Computed values

Tl₃TaS₄ [I4̄3m] | LDA | mean atomic volume 26 Å3/atom [experimental value: volume = 28.20 Å³/atom (diffraction)]
Zr₃N₂ [R3̄m], keeping the Ti₃N₂ lattice | PBEsol | calculated bandgap 0.0 eV
Ti₂Ge₅C₇ [R3m] | r2SCAN | static k value 15
CuC₂N₃ [Cmcm], (010) biaxial strain, ε = -1% | r2SCAN+D3(BJ) (remark: doubtful: it relaxed to a cell whose proportions differ from the given one's by over 8%) | elastic strain energy 0.388 meV per atom | average in-plane stress (tensile positive) -0.478 GPa
Au₄Te₂SeS [Cm] | HSE06 (remark: doubtful: it relaxed to a cell whose proportions differ from the given one's by over 8%) | calculated bandgap 0.0 eV
K₂CdBrCl₃ [Cm] | HSE06 | formation energy from the elements -1.7 eV per atom
Ag₂Sc₂S₃Se [C2], (001) biaxial strain, ε = -2% | PET-OMAD-S (machine-learned potential) | mean atomic volume 24 Å3/atom
GaBr₂I [C2/m] | MGGAC | effective mass of electrons 2.80 m0
SeAt [P1̄] | rev-vdW-DF2 | calculated bandgap 0.8 eV
Ag₃LiS₂ [R3̄m] | r2SCAN (remark: doubtful: it relaxed to a cell whose proportions differ from the given one's by over 8%) | formation energy from the elements -0.4 eV per atom
Zn₇Se₄S₂Te [Cm] | PBEsol+D3(BJ) | effective mass of electrons 0.11 m0
Sc₂InTe [R3m] | LDA | density of states within about 0.2 eV of the Fermi energy 0.789 states/eV per atom
BaZnSi₃ [I4mm] | HSE06 | mean atomic volume 21 Å3/atom
ZnPd₂In [P4/mmm] | PBEsol | bulk modulus B0 151 GPa
K₂MoOF₅ [I4mm] | WC | formation energy from the elements -2.6 eV per atom
TaW₇ [P4/mmm] | HSE06 | arithmetic mean of the Voigt and Reuss shear moduli 152.1 GPa | Hill-averaged Young's modulus 393.1 GPa | C11 516.3 GPa | C12 240.3 GPa | C13 188.9 GPa | C33 563.2 GPa
TlNbO3 [P4mm] | HSE06 | calculated bandgap 3.0 eV
Hf₂ZrTi₃Nb₃Ga₃ [Cmm2] | r2SCAN | density 8.316 g/cm3 | mean nearest-neighbor separation 2.821 angstrom | a-axis length 4.768 angstrom | b-axis lattice constant 14.29 angstrom | cell length c 6.327 angstrom | average nearest-neighbor distance around Hf (CN = 14) 3.085 angstrom
ZnCd₂Se₃ [P3m1] | r2SCAN | formation energy from the elements -0.8 eV per atom
CaCu₄In [F4̄3m] | r2SCAN | lowest Γ-point phonon frequency excluding acoustic modes (imaginary reported as negative) 104.9 cm^-1
FeCo₂Sb [I4/mmm] | HSE06 (remark: doubtful: it relaxed to a cell whose proportions differ from the given one's by over 8%) | density of states within about 0.2 eV of the Fermi energy 0.290 states/eV per atom | spin polarisation near the Fermi level -56.80 % | largest atomic spin magnetic moment 3.405 μ_B
YHSSe [P2₁/m] | r2SCAN | formation energy from the elements -1.5 eV per atom
Ba₂Ca₂P₂O [I4/mmm] | mBEEF | calculated bandgap 1.2 eV
Y₂AgAu [Fm3̄m] | LDA | density of states within about 0.4 eV of the Fermi energy 0.731 states/eV per atom | enthalpy of mixing ΔH_mix from the Pm3̄m end members YAg and YAu -7.501 meV per atom
Hf₂RhCu₃ [P4mm] | HSE06 | density of states within about 0.2 eV of the Fermi energy 0.357 states/eV per atom
Ni₅Sn [R32] | MACE-MPA-0 (machine-learned potential) | formation energy from the elements -0.1 eV per atom
V₅Cr₃ [R32] | PBEsol | mean atomic volume 12 Å3/atom
SnGe₄S₂Te₃ [Cm] | r2SCAN (remark: doubtful) | reciprocal of the direction-averaged inverse hole effective mass 0.330 m0
Co₃Cu₂Ge [Cmmm] | MACE-MPA-0 (machine-learned potential) | formation energy from the elements 0.1 eV per atom
Li2AgPSe3S [Cm] | r2SCAN | reciprocal of the direction-averaged inverse hole effective mass 1.007 m0 | maximum zone-centre phonon frequency ω_max of the modelled cell 506.1 cm^-1 | enthalpy of mixing ΔH_mix from the I4̄2m end members Li₂AgPS₄ and Li₂AgPSe₄ 1.474 meV per atom
Ba₂NCl [R3̄m] | PBEsol (remark: doubtful) | static k value 53
Mg₂La₂Au₂Si₃Ge [C2] | PBEsol | mean atomic volume 20 Å3/atom